PBE+D2 gives tetragonal ScCuSe2 (I-42d) (remark: doubtful: it includes the strain energy of another functional's geometry) a formation energy of -0.87 eV per atom.
PBEsol predicts that LaY3O6 (Cm) (+1.6% uniaxial strain along [001]) has a theoretical smallest direct gap of 4.147 eV.
PBE gives matlockite-type BaFCl (P4/nmm) (at 0.5 GPa) a mean electron effective mass of 0.57 electron masses.
LDA gives rhombohedral Al3GaO6 (R3) a volume of 8.6 Å³ per atom.
MACE-MPA-0 (machine-learned potential) predicts that hexagonal Zr3C2 (P6_3/mmc) (remark: without LO-TO splitting) has a highest zone-center phonon frequency of 574 cm⁻¹.
PBEsol gives trigonal Cd2AsBr (P3m1) (+1% biaxial (0001) strain at constant perpendicular cell length) a lowest optical phonon at the zone centre (negative if imaginary) of 32.05 cm⁻¹.
PBEsol predicts that monoclinic V2CoSe4 (C2/m) (+2% axial strain in the [100] direction) has a density of states within about 0.2 eV of the Fermi level of 0.783 states/eV per atom, an energy relative to the unstrained cell of 3.283 meV/atom and a uniaxial stress, positive in tension of 3.131 GPa.
PBE predicts that tetragonal NbTaLi2O6 (P4/m) (at 6 GPa) has a lattice constant a of 5.341 Å, a lattice constant c of 3.907 Å, a density of 5.718 g/cm³ and a mean distance to the nearest neighbour of 2.041 Å.
MACE-MPA-0+D3(BJ) (machine-learned potential) predicts that hexagonal Pt2SrBaO6 (P-6m2) (at 2.5 GPa) has a volume of 14.5 Å³ per atom.
PBE predicts that orthorhombic TaHfSi2 (Pmmn) has a volume of 16.9 Å³ per atom.
PBE gives rhombohedral Co3Cu3O8 (R-3m) a net magnetic moment of 0.27 μB per atom.
PET-OMAD-S (machine-learned potential) predicts that monoclinic Ti2SiGe (P2/m) (remark: without LO-TO splitting) has a highest zone-center phonon frequency of 358 cm⁻¹.
PBE+U gives monoclinic Ni2CaSiO6 (Cc) a formation energy of -2.10 eV per atom.
SevenNet-0 (machine-learned potential) predicts that tetragonal Nb2CaBaO6 (P4/mmm) has a bulk modulus of 171 GPa.
In experiments on Cu3BaO4 (Cmmm), the volume is 14.80 Å³/atom (diffraction). LDA gives orthorhombic Cu3BaO4 (Cmmm) a volume of 14.4 Å³ per atom.
HSEsol predicts that triclinic BiSbO4 (P-1) (at 5 GPa) has a theoretical band gap of 3.41 eV.